Crystal; Symmetry; Case; Functional; Remark; Result; experimental value
HfS₆Se₂Sn₃; Pm; neutral vacant Sn site (next to 6 S), 24-atom host supercell; mTASK; -; "theoretical widest band gap in the vicinity of the Fermi level 0.928 eV; theoretical occupied-unoccupied gap 0.928 eV"; -
Cs₂O₁₃V₅; I4mm; neutral Ne interstitial, 40-atom host supercell; HISS; -; "theoretical occupied-unoccupied gap 3.303 eV; net spin magnetisation per cell 2 Bohr magnetons; highest spin moment of any atom 0.748 Bohr magnetons"; -
Ga₂S₂Te; I4₁md; Cl-for-Te substitution, substitution level 1/6; DFT-r2SCAN; -; substitution energy E_sub 0.4 eV; -
V2MoB4; Immm; (100) surface, 6.0 Å film; DFT-HSE06; -; theoretical E_gap 0.0 eV; -
GeNi₃; P6₃/mmc; neutral Ge-on-Ni antisite defect, 24-atom host supercell; DFT-r2SCAN; -; DOS within ~0.4 eV of EF 0.627 states/eV per atom; -
Y2ZnAl; P4/mmm; (110) surface, 5.0 Å film; HSE12+SOC; -; theoretical E_gap 0.0 eV; -
AgPdSr₂(110) slab; Fm3̄m; 13.2 Å thick film; DFT-PBEsol; doubtful; DOS within ~0.2 eV of EF 0.529 states/eV per atom; -
Ir₃Ni₁₆RhW₄; P4̄3m; -; DFT-r2SCAN; -; cell volume per atom 12 Å³ per atom; -
BaBePH; P3m1; (11-20) surface, 6.0 Å film; r2SCAN+D4; -; IP 3.7 eV; -
AuNiTaTi; P4mm; -; DFT-r2SCAN; -; cell volume per atom 15 Å³ per atom; -
AuGeLaZn₂(100) slab; I4mm; 8.5 Å thick film; r2SCAN+SOC; -; specific surface energy 1.2 J/m^2; -
wolframite-type MgWO4; P2/c; -; DFT-PBEsol; -; cell volume per atom 11 Å³ per atom; volume = 10.98 Å³/atom (diffraction)
BiSSc₂; Pmmn; -; DFT-HSE06; -; cell volume per atom 22 Å³ per atom; -
Ca4N2BrI; R-3m; -; rev-vdW-DF2; -; directionally averaged hole effective mass (harmonic mean) 0.586 m_0; -
Cl₈NSc₅; C2/m; neutral vacant Sc site (6-fold site), 28-atom supercell, referenced to the pure elements; PET-OMat-S (machine-learned potential); -; defect formation enthalpy ΔHf 1.8 eV; -
AsO₅Ta; P4/n; -; r2SCAN+D3(BJ); -; cell volume per atom 12 Å³ per atom; -
S₃Sc₂Zr; P6₃/mmc; -; DFT-r2SCAN; -; "lattice parameter a 3.598 Å; lattice parameter c 18.97 Å"; -
Bi₂CaO₄; C2/m; -; DFT-PBEsol; -; theoretical E_gap 1.8 eV; -
Cd₂P₄SiSn; I4̄; -; DFT-r2SCAN; -; cell volume per atom 23 Å³ per atom; -
CeCoGe₃(100) slab; I4mm; 10.6 Å thick film; DFT-r2SCAN; -; vacuum work function 4.1 eV; -
AuSn(110) slab; Pm3̄m; 7.4 Å thick film; MS0; -; vacuum work function 4.5 eV; -
As₅Ga₅In₂P₂; Imm2; neutral P-on-As antisite defect (site 4 of 5), 28-atom supercell, referenced to the pure elements; DFT-HSE06; doubtful: it includes the strain energy of another functional's geometry; defect formation enthalpy ΔHf 0.0 eV; -
Ga3N2P; P3m1; -; DFT (LDA); -; DOS within ~0.4 eV of EF 0.063 states/eV per atom; -
FeK₂RuS₆; R3m; -; DFT-PBEsol; -; theoretical E_gap 0.0 eV; -